First-principles data

formula & symmetry & system & functional & remark & result & experiment \\
\hline
MoZrN$_{2}$ & P$\bar{3}$m1, trigonal & - & DFT (LDA) & - & average electron speed at the Fermi level 3.372 10⁵ m/s & - \\
Mn$_{4}$Te$_{3}$Se & Pm$\bar{3}$m, cubic & - & DFT-PBEsol & not the ground state & net magnetic moment μ 2.20 μ_B/atom & - \\
MoSe2 & - & sheet, +0.5% biaxial strain in its plane & GFN1-xTB (tight binding) & - & calculated minimum direct band gap 1.249 eV & - \\
WTi4C5 & R-3m & - & r2SCAN+rVV10 & - & DOS within ~0.2 eV of E$_{F}$ 0.212 states/eV per atom & - \\
AgIrW$_{2}$ & Pmm2, orthorhombic & at p = 6 GPa & DFT-PBEsol & - & DOS within ~0.2 eV of E$_{F}$ 0.658 states/eV per atom; average electron speed at the Fermi level 3.911 10⁵ m/s & - \\
Cd$_{2}$Pb$_{3}$Se$_{5}$ & C2/m, monoclinic & +2% biaxial strain in (001), no Poisson relaxation & DFT-r2SCAN & - & calculated minimum direct band gap 1.530 eV & - \\
Ga3NPAs & P3m1 & - & DFT-PBEsol & - & DOS within ~0.2 eV of E$_{F}$ 0.089 states/eV per atom & - \\
Zn$_{5}$Mg$_{3}$O$_{8}$ & P3m1, trigonal & applied [11$\bar{2}$0]–[0001] shear of +1.5% & GLLB-SC & - & calculated minimum direct band gap 3.222 eV & - \\
CaCNP & R3m & - & DFT-r2SCAN & - & volume 20.0 Å^3/atom & - \\
BiNbO4 & Cmmm & at 16 GPa & DFT-PBEsol & - & volume 12.9 Å^3/atom & BiNbO4 (P-1) at ambient pressure: volume 13.55 Å³/atom (diffraction) \\
La$_{2}$Au$_{2}$GeSn & P3m1, trigonal & - & DFT-PBE & - & lattice constant a 4.681 Å; lattice constant c 8.016 Å; density ρ 9.421 g/cm^3; mean nearest-neighbour (NN) spacing 2.898 Å & - \\
trigonal selenium & P3$_{2}$21, trigonal & +3.6% biaxial strain in (11$\bar{2}$0), no Poisson relaxation & PBE+D3(BJ) & - & mean nearest-neighbour (NN) spacing 2.447 Å; distance from selenium to the closest atom in its first coordination shell 2.443 Å; longest center-to-vertex distance in the Se coordination polyhedron 2.453 Å & - \\